First-principles data

We ran r²SCAN+rVV10 on 2H-WTe₂ and found that its effective mass of electrons is 0.44 mₑ. When cubic Sr₂YFeO₆ in No. 225 is calculated with r²SCAN, the effective mass of electrons is 1.00 mₑ. We ran r²SCAN on tetragonal SiPd₂ in No. 139 and found that its DOS near EF (about ±0.2 eV) is 0.333 states/eV per atom. When monoclinic Y₄Co₄InGa in No. 5 (non-spin-polarized) is calculated with rMS-RPBEl (remark: doubtful: it includes the strain energy of another functional's geometry), the E − E(FM start) is 47.52 meV per Co atom. We ran r²SCAN on monoclinic Cd₂SnSiAs₄ in No. 5 and found that its unit-cell parameter a is 8.525 Å, its unit-cell edge length b is 11.49 Å, its length of lattice vector c is 6.029 Å, its mass per unit volume is 5.336 g/cm^3 and its average nearest-neighbor distance ⟨dNN⟩ is 2.471 Å. We ran evGW0@r²SCAN on monoclinic C₄H₆O₂ in No. 14 (at 6 GPa) and found that its computed lowest direct bandgap is 8.629 eV. When trigonal Cd₂SnS₂Te in No. 164 is calculated with r²SCAN, the DOS near EF (about ±0.2 eV) is 0.098 states/eV per atom. We ran PBEsol on SiSe2 in P21/c and found that its average volume per atom is 25.5 Å3/atom. When SiSe2 (Ibam) is measured, the volume is 28.25 Å³/atom (diffraction). When tetragonal CrRu₂ZnN in No. 123 is calculated with r²SCAN, the second-order elastic constant C13 is 104.2 GPa, the second-order elastic constant C33 is 414.6 GPa, the second-order elastic constant C44 is 86.45 GPa, the largest atomic spin magnetic moment is 2.460 Bohr magnetons, the Voigt-Reuss-Hill Poisson ratio ν_VRH is 0.274 and the longitudinal wave velocity of the polycrystalline aggregate is 6.532 km s⁻¹. We ran PBEsol on orthorhombic Hg₃S₂Te in No. 44 (remark: doubtful: it relaxed to a cell whose proportions differ from the given one's by over 8%) and found that its computed E_gap is 0.00 eV. When tetragonal MnCo₂Pt₉ in No. 123 is calculated with LDA (remark: doubtful: it includes the strain energy of another functional's geometry), the formation enthalpy is -0.09 eV per atom. We ran LDA on TaAu in P4/mmm and found that its average volume per atom is 16.7 Å3/atom. When hexagonal RbIn₂TlSe₄ in No. 187 is calculated with PET-OMAD-S (machine-learned potential), the bulk modulus B is 42 GPa. When monoclinic GdC₂ in No. 15 is calculated with HSE06 (remark: without LO-TO splitting), the highest Γ-point phonon frequency is 1756 cm⁻¹. We ran r²SCAN+D3(BJ) on CdI2-type NiO₂ (+1.5% [0001] uniaxial strain) and found that its average volume per atom is 9.9 Å3/atom. When trigonal VSn₄S₁₀ in No. 164 is calculated with r²SCAN+D3(BJ), the formation enthalpy is -0.66 eV per atom. We ran HSE06 on orthorhombic MnGa₂SbO₈ in No. 65 and found that its largest atomic spin magnetic moment is 2.670 Bohr magnetons. When monoclinic Cs₂AlGaS₄ in No. 5 is calculated with LDA, the effective mass of electrons is 0.37 mₑ. When alpha-Ti (ε_biax = -0.5% in the (11-20) plane) is calculated with r²SCAN, the strain perpendicular to the (11-20) plane is 0.465 %. We ran OFR2 on orthorhombic La₂OsRhSi₄ in No. 38 and found that its DOS near EF (about ±0.2 eV) is 0.435 states/eV per atom. We ran PBEsol on cubic perovskite BaNbO₃ in No. 221 (at 12 GPa) and found that its average volume per atom is 12.8 Å3/atom. When BaNbO3 (Pm-3m) at ambient pressure is measured, the volume is 13.18 Å³/atom (diffraction). When monoclinic HF₃ in No. 11 is calculated with r²SCAN+D3(BJ) (remark: doubtful: it relaxed to a cell whose proportions differ from the given one's by over 8%), the strong-absorption edge at α = 10 × 10⁴ cm⁻¹ is 4.360 eV, the reflectivity at 589 nm is 2.827 %, the real part of the complex refractive index at 589 nm is 1.404, the 589 nm extinction coefficient is 0.000, the real part of the complex refractive index at 193 nm is 1.396 and the 193 nm extinction coefficient is 0.000. We ran PET-OMAD-S (machine-learned potential) on tetragonal Sn₄GeTe₅ in No. 79 (ε_biax = +1% in the (001) plane) and found that its E_strain is 2.212 meV atom⁻¹ and its mean in-plane normal stress in the tension-positive convention is 1.153 GPa. When a two-dimensional crystal of Sn₃S₄Se₂ is calculated with PBEsol+D3, the computed E_gap is 1.03 eV.